Simulation summary

| Formula | Symmetry | System | Method | Remark | Result | observed |
|---|---|---|---|---|---|---|
| InSbTe2 | R-3m, rhombohedral | - | DFT (PBEsol) | - | computed band-gap energy 0.00 eV | - |
| YAgF4 | P4/mmm, tetragonal | fixed AgSbF4 cell | DFT (PBEsol) | - | energy at which optical absorption first reaches 10 per micrometre 5.532 eV; R(589 nm) 6.260 %; refractive index n (λ = 589 nm) 1.667; absorption index k at 589 nm 0.000; refractive index n (λ = 193 nm) 1.880; absorption index k at 193 nm 0.281 | - |
| Pb3Mg2Se4Te | Imm2, orthorhombic | - | DFT (PBEsol) | - | computed minimum direct energy gap 0.927 eV | - |
| CdCr2TiO6 | R3 | - | HSE06 hybrid DFT | doubtful | direction-averaged hole mass mh (harmonic mean) 2.668 m₀ | - |
| ullmannite-type BiIrSe | - | -0.8% uniaxial deformation along [111] | SevenNet-l3i5 (machine-learned potential) | - | strain energy per atom 0.433 meV per atom; applied uniaxial stress (σ > 0 for tension) -0.792 GPa | - |
| Ge3PbC4 | Pm, monoclinic | - | MACE-MPA-0 (machine-learned potential) | without LO-TO splitting | highest Γ-point phonon frequency 812 cm-1 | - |
| MoMnAs | P-43m | - | SG4 | - | cell volume per atom 15.1 A^3/atom | - |
| BaGeAs2O8 | C2/m, monoclinic | (001) plane strained biaxially by +1.6% | r2SCAN meta-GGA | - | lattice parameter a 8.236 Å; unit-cell parameter b 5.423 Å; length of lattice vector c 7.743 Å; density 4.700 g/cm³; average nearest-neighbour interatomic distance 1.799 Å; shortest As–neighbor distance in the first coordination shell 1.669 Å | - |
| MnGaGe | P4/nmm | +2% biaxial strain in the (001) plane | DFT (PBEsol) | - | net magnetization 0.55 Bohr magnetons per atom | unstrained MnGaGe (Cu2Sb type, P4/nmm): saturation moment per atom = 0.553 μB |
| Zn3CdSe3Te | R3m, rhombohedral | fixed MgZn3Se3Te cell | SOGGA | - | direction-averaged hole mass mh (harmonic mean) 0.202 m₀ | - |
| PdPtSe2O6 | P-1 | -1% uniaxial strain along [001] | B1WC | - | computed minimum direct energy gap 2.717 eV | - |
| Sn5S2SeTe2 | I4mm, tetragonal | - | evGW0@r²SCAN | - | R(589 nm) 56.69 %; refractive index n (λ = 589 nm) 4.129; absorption index k at 589 nm 3.439; refractive index n (λ = 193 nm) 1.142; absorption index k at 193 nm 1.972 | - |
| WCo2Ni2Al5 | R3m | - | DFT (PBEsol) | - | E_f -0.37 eV atom⁻¹ | - |
| V2TiC2 | Immm, orthorhombic | - | MACE-MPA-0 (machine-learned potential) | without LO-TO splitting | highest Γ-point phonon frequency 655 cm-1 | - |
| wolframite-type nickel molybdate | - | (001) plane strained biaxially by -2% | GW (G0W0@r²SCAN) | - | computed band-gap energy 2.40 eV | unstrained NiMoO4 (P2/c): band gap = 1.7 eV (polycrystal, 295 K, optical reflectance edge) |
| VTaS4 | P2/c | - | HSE06 hybrid DFT | doubtful: the cells may be in different spin or electronic states, so their differences needn't come from the stated change | mean density of states in a window of roughly ±0.4 eV centred on EF 0.394 states/eV per atom | - |